{"compound": "PtHfSi", "space_group": "F-43m", "system": "v_{Hf}[0], 24-site supercell", "method": "WC", "calculated widest gap near the Fermi level [eV]": 0.860, "calculated gap between filled and empty levels [eV]": 0.000}
{"compound": "ZnCdMgO3", "space_group": "P3m1", "system": "Zn_{Mg}[0] (site 2 of 2), 36-site supercell", "method": "RPBE", "calculated widest gap near the Fermi level [eV]": 0.379, "calculated gap between filled and empty levels [eV]": 0.379}
{"compound": "ZnSn3O4", "space_group": "P-1", "system": "v_{Sn}[0] (site 3 of 3), 32-site supercell", "method": "DFT-HSE06", "calculated widest gap near the Fermi level [eV]": 1.403, "calculated gap between filled and empty levels [eV]": 0.411}
{"compound": "HfSr2O4", "space_group": "P42/ncm", "system": "Hf_{Sr}[0], 28-site supercell", "method": "HSE06@PBE", "calculated widest gap near the Fermi level [eV]": 4.017, "calculated gap between filled and empty levels [eV]": 1.206}
{"compound": "Mg2Zn5O7", "space_group": "R3m", "method": "rev-vdW-DF2+U", "calculated widest gap near the Fermi level [eV]": 1.619, "calculated gap between filled and empty levels [eV]": 1.619}
{"compound": "hexagonal Na3P", "system": "Ge_{P}, 1 out of 6", "method": "DFT-HSE06", "calculated widest gap near the Fermi level [eV]": 0.278, "calculated gap between filled and empty levels [eV]": 0.000, "net spin moment of the cell [μB]": 1, "largest spin moment on one atom [μB]": 0.266}
{"compound": "K2As2SnS6", "space_group": "P-3", "experimental value": "optical gap 1.89 eV (at an unstated temperature, by diffuse reflectance, on a powder)", "method": "DFT-HSE06", "calculated widest gap near the Fermi level [eV]": 1.875, "calculated gap between filled and empty levels [eV]": 1.875}
{"compound": "Al6Ga2SiN7", "space_group": "Fmm2", "system": "close dopant pair", "method": "DFT-PBE", "calculated widest gap near the Fermi level [eV]": 0.769, "calculated gap between filled and empty levels [eV]": 0.769}